C18H20Cl6N2Si2 (P-1): theory against experiment

Volume
- calculated, r²SCAN+rVV10: 11.95 Å³/atom
- experiment: 12.98 Å³/atom (273 K, diffraction)